Crystal, Space group, Case, lab value, Functional, Result
Na1 O2 Sc1, "R-3m, No. 166", -, "a = 3.166, c = 16.27 Å (diffraction)", HSE06, mass per unit volume 2.948 g cm⁻³; mean NN distance 2.105 Å; lattice parameter a 3.214 Å; cell parameter along the c axis 18.88 Å; average distance from the Na site to its 2 nearest neighbors 2.095 Å
Ag1 Co1 Sn2, "P-3m1, No. 164", -, -, r²SCAN, mass per unit volume 8.550 g cm⁻³; mean NN distance 2.618 Å; lattice parameter a 4.094 Å; cell parameter along the c axis 5.409 Å; average distance from the Ag site to its 8 nearest neighbors 2.838 Å
TiNb11, Immm, -, -, r²SCAN, mass per unit volume 8.270 g cm⁻³; mean NN distance 2.832 Å; lattice parameter a 4.651 Å; lattice constant b 9.356 Å; cell parameter along the c axis 9.873 Å; average distance from the Ti site to its 8 nearest neighbors 2.866 Å
Cu3 Ti2, "P4/nmm, No. 129", -, a = 3.13 Å (Cu3 Ti2 type), PBEsol, mass per unit volume 7.142 g cm⁻³; mean NN distance 2.558 Å; lattice parameter a 3.107 Å; cell parameter along the c axis 13.79 Å; average distance from the Ti site to its 12 nearest neighbors 2.739 Å
Bi1 Ge1 Te3, "R-3, No. 148", -, -, rev-vdW-DF2, mass per unit volume 6.568 g cm⁻³; mean NN distance 2.701 Å; lattice parameter a 7.407 Å; cell parameter along the c axis 21.21 Å; average distance from the Bi site to its 6 nearest neighbors 3.187 Å
La4LuZr3Bi2Sb2, C2, -, -, r²SCAN, mass per unit volume 7.845 g cm⁻³; mean NN distance 3.166 Å; lattice parameter a 6.360 Å; lattice constant b 17.43 Å; cell parameter along the c axis 6.360 Å; β (conventional cell) 90.66 deg
Ni3 O2, "Cmcm, No. 63", -, -, r²SCAN, mass per unit volume 6.608 g cm⁻³; mean NN distance 1.946 Å; lattice parameter a 2.761 Å; lattice constant b 9.959 Å; cell parameter along the c axis 7.607 Å; average O-site bond length (first coordination sphere) 2.244 Å
Hf1 Mg1 O3, "P4mm, No. 99", -, -, r²SCAN, mass per unit volume 6.157 g cm⁻³; mean NN distance 2.007 Å; lattice parameter a 3.962 Å; cell parameter along the c axis 4.309 Å; average distance from the Hf site to its 5 nearest neighbors 2.015 Å
Ge5 S6 Sn1, "P2/m, No. 10", -, -, r²SCAN, mass per unit volume 4.571 g cm⁻³; mean NN distance 2.671 Å; lattice parameter a 6.710 Å; lattice constant b 3.860 Å; cell parameter along the c axis 9.457 Å; β (conventional cell) 90.15 deg
Ag1 La2 Si2, "C2/m, No. 12", -, -, PBEsol, mass per unit volume 6.272 g cm⁻³; mean NN distance 2.735 Å; lattice parameter a 11.03 Å; lattice constant b 4.426 Å; cell parameter along the c axis 11.05 Å; β (conventional cell) 119.9 deg
BaCu3Si, P4/nmm, -, -, r²SCAN, mass per unit volume 6.233 g cm⁻³; mean NN distance 2.578 Å; lattice parameter a 6.212 Å; cell parameter along the c axis 4.917 Å; average Cu-site bond length (first coordination sphere) 2.410 Å
In3 S4, "P-43m, No. 215", -, -, r²SCAN, mass per unit volume 4.024 g cm⁻³; mean NN distance 2.539 Å; lattice parameter a 5.799 Å; minimum nearest-neighbour distance for In 2.539 Å
MgGeO3, P4mm, -, "MgGeO3 (ilmenite, R-3): density 4.97 g/cm³", r2SCAN+D3(BJ), mass per unit volume 4.346 g cm⁻³; mean NN distance 1.850 Å; lattice parameter a 3.466 Å; cell parameter along the c axis 4.610 Å; average distance from the Ge site to its 5 nearest neighbors 1.832 Å
HfZrGa2, P21/c, -, -, r²SCAN, mass per unit volume 9.054 g cm⁻³; mean NN distance 2.654 Å; lattice parameter a 5.442 Å; lattice constant b 5.442 Å; cell parameter along the c axis 10.49 Å; β (conventional cell) 105.0 deg
Ag1 Au8, "I4/mmm, No. 139", -, -, r²SCAN, mass per unit volume 17.58 g cm⁻³
Ca8Co, Fm-3m, -0.75% uniaxial strain along [110], -, r²SCAN, mass per unit volume 1.831 g cm⁻³; mean NN distance 2.971 Å; shortest Ca–neighbor distance in the first coordination shell 2.700 Å; d_max from Ca to its first coordination shell 3.942 Å; average strain perpendicular to the loading direction 0.166 %
Ir2 Ni1 Os1 Ta2 Zn2, "C222, No. 21", C222 ordering, -, PBEsol, mass per unit volume 16.35 g cm⁻³; mean NN distance 2.646 Å; lattice parameter a 5.747 Å; lattice constant b 17.18 Å; cell parameter along the c axis 6.950 Å
N4 Nb2 V1 Zr1, "P2/m, No. 10", spins antiparallel between neighbouring (010) planes, -, r²SCAN, mass per unit volume 7.404 g cm⁻³; mean NN distance 2.189 Å
Al1 Au3 Ga4 Sr2, "P-4m2, No. 115", -, -, r²SCAN, mass per unit volume 8.418 g cm⁻³; mean NN distance 2.755 Å; lattice parameter a 4.403 Å; cell parameter along the c axis 10.91 Å; average Ga-site bond length (first coordination sphere) 2.624 Å
S2 Se2 Sn7 Te3, "R-3m, No. 166", -, -, r²SCAN, mass per unit volume 5.992 g cm⁻³; mean NN distance 3.018 Å; lattice parameter a 4.326 Å; cell parameter along the c axis 73.67 Å; average distance from the Sn site to its 6 nearest neighbors 3.055 Å
NbSe2, I41/a, -, "NbSe2 (hexagonal, P63/mmc): density 6.3 g/cm³ (298 K)", r²SCAN, mass per unit volume 5.847 g cm⁻³; mean NN distance 2.495 Å; lattice parameter a 17.76 Å; cell parameter along the c axis 7.227 Å; average distance from the Se site to its 3 nearest neighbors 2.608 Å
Cu2GaMnSe4, I-42m, -, -, PBEsol, mass per unit volume 5.486 g cm⁻³; mean NN distance 2.393 Å; lattice parameter a 5.580 Å; cell parameter along the c axis 11.04 Å; average distance from the Ga site to its 4 nearest neighbors 2.442 Å
O8 Sn1 W2, "P-3m1, No. 164", -, -, HSE06+D3, mass per unit volume 5.692 g cm⁻³; mean NN distance 1.785 Å; lattice parameter a 5.794 Å; cell parameter along the c axis 6.164 Å; average distance from the Sn site to its 6 nearest neighbors 2.023 Å
Fe1 Mg1 Pd6, "Cmcm, No. 63", -, -, r²SCAN, mass per unit volume 10.08 g cm⁻³; mean NN distance 2.738 Å; lattice parameter a 5.541 Å; lattice constant b 15.44 Å; cell parameter along the c axis 5.535 Å